First-principles data

| formula | symmetry | system | functional | remark | top optical phonon [cm-1] | experimental value |
|---|---|---|---|---|---|---|
| YScSi2O7 | C2 | +3.6% biaxial strain in the (001) plane | DFT-r2SCAN | without LO-TO splitting | 1020 | - |
| LiBr | I4/mmm | - | DFT (LDA) | without LO-TO splitting | 288 | LiBr (Fm-3m): highest zone-centre phonon = 170 cm⁻¹ (film, far-infrared transmission) |
| Mg3ZnSe4 | Cm | - | DFT-PBE | without LO-TO splitting | 310 | - |
| ScGa3N4 | Pm-3m | - | SevenNet-l3i5 (machine-learned potential) | without LO-TO splitting | 545 | - |
| BaLaAlO4 | I4mm | - | DFT-PBEsol | without LO-TO splitting | 597 | - |
| Sc4GaN5 | Immm | - | SevenNet-0 (machine-learned potential) | without LO-TO splitting | 667 | - |
| Cu2InAlO4 | P-3m1 | - | DFT-PBE | without LO-TO splitting | 718 | - |
| V3Pb | P63/mmc | - | PET-OMat-S (machine-learned potential) | without LO-TO splitting | 264 | - |
| CdZnS2 | P-4m2 | +1.5% biaxial strain in the (001) plane | DFT-PBEsol | without LO-TO splitting | 298 | - |
| PbSi3 | R3m | on the lattice of SnSi3 | DFT-PBEsol | without LO-TO splitting | 473 | - |
| TiWCu4 | F-43m | - | PET-OMat-S (machine-learned potential) | without LO-TO splitting | 361 | - |
| SrSnF4 | R-3m | - | SevenNet-l3i5 (machine-learned potential) | without LO-TO splitting | 281 | - |
| rock-salt VC | Fm-3m | - | DFT-PBEsol | without LO-TO splitting | 571 | - |
| Sn3Si2GeO12 | P2 | - | PET-OMAD-S (machine-learned potential) | without LO-TO splitting | 994 | - |
| SrBaF4 | P4/mmm | - | PET-MAD-S 1.6 (machine-learned potential) | without LO-TO splitting | 339 | - |
| AuLiSe | P4/mmm | - | DFT-PBEsol | without LO-TO splitting | 303 | - |